DFT results

compound	space group	system	functional	remark	result	experiment
TiRhPt	P63/mmc	-	PET-MAD-S 1.6 (machine-learned potential)	-	Hill-averaged shear modulus G$_{H}$ 59.54 GPa; Young's modulus (Voigt–Reuss–Hill average) 162.4 GPa; c$_{11}$ 303.4 GPa; c$_{12}$ 168.7 GPa; c$_{13}$ 127.3 GPa; c$_{33}$ 329.1 GPa	-
Zr$_{4}$GaSi	I422, tetragonal	-	HISS	-	N(E) within ~0.2 eV of E$_{F}$ 0.584 states/eV per atom	-
Al$_{3}$BP$_{3}$As	Pmm2, orthorhombic	+1.5% biaxial strain in the (001) plane, other dimensions held	PBEsol	-	lowest zone-center optical phonon frequency (negative if imaginary) 92.17 cm⁻¹	-
Sc$_{3}$ZrSb$_{2}$	P-4m2, tetragonal	-	MS0	-	E$_{form}$ -0.80 eV per atom	-
YZr$_{3}$	P-6m2, hexagonal	-	PBEsol	-	E$_{form}$ 0.06 eV per atom	-
YIn$_{2}$AlN$_{4}$	Pmm2, orthorhombic	-	r²SCAN	-	effective mass of electrons 0.20 m0	-
K$_{3}$F$_{2}$Br	Immm, orthorhombic	+3% uniaxial strain along [100]	r2SCAN+rVV10	-	volume per atom 24.9 Å^3/atom	-
ScLiO$_{2}$	R-3m, rhombohedral	-	PBEsol+U	-	lowest zone-center optical phonon frequency (negative if imaginary) -137.7 cm⁻¹	-
Zn$_{2}$SiGePAs$_{3}$	P1, triclinic	-	r2SCAN+D3(BJ)-ATM	-	volume per atom 21.1 Å^3/atom	-
MgNbVO$_{2}$F$_{8}$	Cm, monoclinic	+1.2% uniaxial strain along [100]	r2SCAN+rVV10	-	computed band gap E$_{g}$ 3.14 eV	-
Sb3GaP4	P3m1	-	PBEsol	-	volume per atom 29.0 Å^3/atom	-
Rb$_{2}$PtTe$_{2}$	Immm, orthorhombic	-	HSE06	-	computed smallest valence-to-conduction band gap at the same k-point 2.257 eV	-
CuAl$_{5}$	P-3m1, trigonal	-	r²SCAN	without LO-TO splitting	highest phonon wavenumber at q = 0 (without LO–TO splitting) 333 cm⁻¹	-
SrCu2Te2	I4/mmm	+2.4% uniaxial strain along [100]	rev-vdW-DF2	-	lowest zone-center optical phonon frequency (negative if imaginary) -74.21 cm⁻¹	-
Na2SrSnTe4	I-42m	-	HSE06	-	ρ$_{calc}$ 4.871 g/cc; mean NN distance 2.964 Å; a-axis length 7.960 Å; length of lattice vector c 8.208 Å; average Na-site bond length (14 nearest neighbors) 3.751 Å	-
Pt$_{2}$Au$_{3}$	R-3m, rhombohedral	+1% biaxial strain in the (0001) plane	r²SCAN	without LO-TO splitting	highest phonon wavenumber at q = 0 (without LO–TO splitting) 162 cm⁻¹	-
SbLaO$_{3}$	R3m, rhombohedral	-	r²SCAN	doubtful	directional harmonic mean hole mass ⟨1/m$_{h}$*⟩⁻¹ 2.570 m0	-
SrGa$_{4}$	I4/mmm, tetragonal	-	PET-MAD-S 1.6 (machine-learned potential)	-	E$_{form}$ -0.49 eV per atom	-
YSi$_{2}$	P6/mmm, hexagonal	+1.2% uniaxial strain along [1-100]	HSE06	-	volume per atom 18.8 Å^3/atom	unstrained YSi2 (P6/mmm): volume 17.71 Å³/atom (diffraction)
MoAlO4	Cmmm	-	LDA	-	computed band gap E$_{g}$ 0.00 eV	-
CoGaF$_{6}$	R-3, rhombohedral	-	PBEsol	-	c$_{33}$ 118.2 GPa; c$_{44}$ 57.05 GPa; maximum site-projected spin moment 3.090 μ_B; Poisson's ratio from the Hill-averaged bulk and shear moduli 0.089; longitudinal sound speed in the polycrystalline material 4.540 km s⁻¹; aggregate shear-wave velocity V$_{S}$ 3.050 km s⁻¹	-
Sr2TlTaO6	Fm-3m	-	AM05	-	computed smallest valence-to-conduction band gap at the same k-point 3.092 eV	-
Mg2Hf4CN	P-3m1	-	r²SCAN	-	N(E) within ~0.2 eV of E$_{F}$ 0.482 states/eV per atom	-
β-MoB	-	-	LDA	-	computed band gap E$_{g}$ 0.00 eV	band gap 0 eV (β, metallic, no gap)